Calculated properties

Crystal; Space group; Functional; Remark; Bulk elastic modulus [GPa]; expt.
Zr3S3Se2Te; P3m1, #156; rVV10; -; 35; -
BaSr2Fe2Si4O14; C2, #5; MACE-MPA-0 (machine-learned potential); -; 101; -
Cr2Pd5Pt; I4/mmm; DFT-LDA; not the ground state; 234; -
MoPAs; C2/m, #12; PET-OMat-S (machine-learned potential); -; 147; -
MoMnFeGa; F-43m, #216; r2SCAN meta-GGA; -; 254; -
Sc3HfO6; P21/m, #11; r2SCAN meta-GGA; -; 204; -
LiMgLa2Rh2Si4; C222; HSE06 hybrid DFT; -; 108; -
ScAu4; I4/m, #87; r2SCAN meta-GGA; -; 144; -
BAl4PSb2As2; Pm; MACE-MPA-0 (machine-learned potential); -; 71; -
MgLaZn; P-62m, #189; MACE-MPA-0 (machine-learned potential); -; 43; -
RuP; C2/m, #12; PET-OMat-S (machine-learned potential); -; 203; -
Ca2Y4AlGaO2; I4/mmm; GGA-PBEsol; -; 80; -
ordered Ta0.25Nb0.75Mo; P2/m, #10; GGA-PBEsol; -; 235; -
Cd4Hg2SeSTe4; C222; GGA-PBEsol; -; 46; -
ordered Sr2.5Ca0.5Sn5; Amm2, #38; r2SCAN meta-GGA; -; 36; -
CoAl; P213, #198; r2SCAN meta-GGA; -; 182; CoAl (CsCl type, Pm-3m): bulk modulus = 162 GPa
Fe6In2SnPb3; Imm2, #44; r2SCAN meta-GGA; not the ground state; 72; -
RbTlIn2I3Cl; Pm, #6; HSE06 hybrid DFT; -; 9; -
rocksalt CaTe; Fm-3m, #225; r2SCAN meta-GGA; -; 40; bulk modulus = 42 GPa (powder)
Li2HgSnS3Te; Cm, #8; GGA-PBEsol; -; 36; -
ordered MoBr3.5Cl0.5; Cm, #8; r2SCAN+rVV10; -; 21; -
Sr3Al2SnO9; P-3m1, #164; HSE06 hybrid DFT; -; 164; -
ScInTe2; R-3m, #166; r2SCAN meta-GGA; -; 34; -
NbCuAl; I4mm, #107; PET-OMat-S (machine-learned potential); -; 148; -
VCo2NiSi5; P3m1, #156; GGA-PBEsol; -; 190; -
SrHfB2C2; P-3m1, #164; PET-MAD-S 1.6 (machine-learned potential); -; 196; -
Mg2GaAl2; P2/m, #10; PET-MAD-S 1.6 (machine-learned potential); doubtful; 54; -
HfZr3Ti4Pd4; I4mm, #107; PET-OMat-S (machine-learned potential); -; 126; -
Co2NiCu; R3m, #160; SevenNet-0 (machine-learned potential); -; 161; -
Ta4W5; P-3m1, #164; EAM (force field); -; 249; -
BeZnSi2As4; I-4, #82; PET-MAD-S 1.6 (machine-learned potential); -; 74; -
Pb4AtI7; Cm, #8; r2SCAN+rVV10; -; 14; -